First-principles data

| Formula | Symmetry | Case | Functional | Remark | Result | expt. |
|---|---|---|---|---|---|---|
| FeSn2 | Fmmm | - | r2SCAN meta-GGA | - | electronic density of states near the Fermi level (within about 0.4 eV) 0.407 states/eV per atom; largest local spin magnetic moment μ_spin 2.512 μ_B | FeSn2 (I4/mcm): ordered moment 1.7 μB (for Fe, 5 K, magnetic structure in MAGNDATA) |
| Mn4AuC2As | P-6m2 | neutral Mn vacancy (site 2 of 2), 32-atom cell | r2SCAN meta-GGA | - | electronic density of states near the Fermi level (within about 0.4 eV) 0.477 states/eV per atom; spin polarisation in the vicinity of the Fermi level -24.98 %; total spin moment per cell 37.5 μ_B; largest local spin magnetic moment μ_spin 2.774 μ_B | - |
| BaGa4Al3 intermetallic | P4/mmm, no. 123 | Zn-for-Al substitution (Zn_{Al}) (8-fold site), doped with 16.7% zinc | r2SCAN+SOC | doubtful: the k-mesh, or the interpolation on it, may be too coarse | electronic density of states near the Fermi level (within about 0.4 eV) 0.233 states/eV per atom | - |
| NaZnSb (sodium zinc antimonide) | P4/nmm, no. 129 | neutral Na vacancy defect (Vac_{Na}), biaxial ε∥ = -1.5% on (001), 24 atoms/cell | DFT-LDA | - | electronic density of states near the Fermi level (within about 0.4 eV) 0.177 states/eV per atom | - |
| Sc2Hf2Zr intermetallic | R-3m, no. 166 | neutral Zr on the Sc site (Zr_{Sc}), 35-atom host supercell | GGA-PBEsol | - | electronic density of states near the Fermi level (within about 0.4 eV) 1.446 states/eV per atom | - |
| Sn4Ge2PbSi | Cm, no. 8 | - | DFT-LDA | - | electronic density of states near the Fermi level (within about 0.4 eV) 0.108 states/eV per atom | - |
| Al5Ge (aluminum germanide) | Cmmm, no. 65 | neutral B interstitial (B_{i}), 36-atom host supercell | HSE06 hybrid DFT | - | electronic density of states near the Fermi level (within about 0.4 eV) 0.334 states/eV per atom | - |
| Nb4ZnAlC2 | P-6m2 | - | WC | - | electronic density of states near the Fermi level (within about 0.4 eV) 0.445 states/eV per atom | - |
| ZnGa4Al5 | P-1 | Ge substituting for Ga (site 2 of 2), 1 in 20 | r2SCAN meta-GGA | - | electronic density of states near the Fermi level (within about 0.4 eV) 0.340 states/eV per atom | - |
| Ca2Rh6B | Fm-3m | neutral B vacancy, 36-atom cell | r2SCAN meta-GGA | - | electronic density of states near the Fermi level (within about 0.4 eV) 0.762 states/eV per atom | - |
| Ba2AuSb (barium gold antimonide) | P4/mmm, no. 123 | - | AM05 | - | electronic density of states near the Fermi level (within about 0.4 eV) 0.348 states/eV per atom | - |
| LaSc2O4 (lanthanum scandium oxide) | I41/amd, no. 141 | In-for-Sc substitution (In_{Sc}), 1/8 substitution | r2SCAN meta-GGA | - | electronic density of states near the Fermi level (within about 0.4 eV) 0.073 states/eV per atom | - |